Simulation summary

Al2GaP3 (No. 119), under biaxial strain of +2% in the (100) plane, other dimensions fixed | GGA-PBEsol (remark: without LO-TO splitting) | ω_max(Γ) 432 cm⁻¹
rock-salt indium nitride, +0.75% [001] uniaxial strain | r2SCAN meta-GGA (remark: without LO-TO splitting) | ω_max(Γ) 293 cm⁻¹ [measured: InN (F-43m): highest zone-centre phonon = 457 cm⁻¹ (film, Raman scattering)]
HgPt3 (No. 221), (111) in-plane biaxial strain of -0.8% | PET-OMAD-S (machine-learned potential) (remark: without LO-TO splitting) | ω_max(Γ) 179 cm⁻¹
GeSi7 (No. 25), under 4 GPa | GGA-PBEsol (remark: without LO-TO splitting) | ω_max(Γ) 523 cm⁻¹
HfVO4 (P-4m2) | LDA+U (remark: without LO-TO splitting) | ω_max(Γ) 702 cm⁻¹
VWSe4 (No. 65) | MACE-MPA-0 (machine-learned potential) (remark: without LO-TO splitting) | ω_max(Γ) 230 cm⁻¹
B2AsSb (No. 156), (0001) in-plane biaxial strain of -1.6% | PW91 (remark: without LO-TO splitting) | ω_max(Γ) 658 cm⁻¹
GaBiO4 (P3121) | SevenNet-0 (machine-learned potential) (remark: without LO-TO splitting) | ω_max(Γ) 653 cm⁻¹